DFT results

[r2SCAN+rVV10] orthorhombic YSe2F [Cmcm]: enthalpy of formation = -2.16 eV atom⁻¹
[r2SCAN+U] MnFe6In4SnO18 [P312], (10-10) surface (remark: may be polar): γ_surf = 1.42 J m⁻²
[r²SCAN] Cu2InAlSe2S2 [P1]: mean atomic volume = 21.3 Å³/atom
[r2SCANh] trigonal Sc2IrO6 [P-31m]: enthalpy of formation = -2.30 eV atom⁻¹
[r2SCAN+rVV10] monoclinic BiSnF5 [P21/c]: enthalpy of formation = -2.55 eV atom⁻¹
[HSE06] tetragonal Sr2MgIrO6 [I4/m]: net magnetization = 0.00 μB/atom
[r2SCAN+rVV10] hexagonal Ni2SeS [P-6m2]: mean atomic volume = 14.9 Å³/atom
[HSE06] tetragonal CoBr2 [I-42d]: theoretical bandgap = 3.93 eV [observed: CoBr2 (P-3m1): band gap 3.0 eV (film, 1 layer, scanning tunnelling spectroscopy)]
[r²SCAN] CaReO3 [Pnma]: net magnetization = 0.00 μB/atom
[r²SCAN] orthorhombic V6Fe12Ga5Ge [Cmmm]: density = 7.99 g/cm³, E_hull (compound itself excluded from the hull) = 34 meV/atom, cohesive energy = 4.42 eV atom⁻¹, total density of states (TDOS) at EF = 0.37 per eV per atom
[r2SCAN+rVV10] orthorhombic Zn2S3 [Pmn21]: density = 3.75 g/cm³, cohesive energy = 3.28 eV atom⁻¹
[r2SCAN+rVV10] CuHg3AlO5 [P21]: enthalpy of formation = -1.20 eV atom⁻¹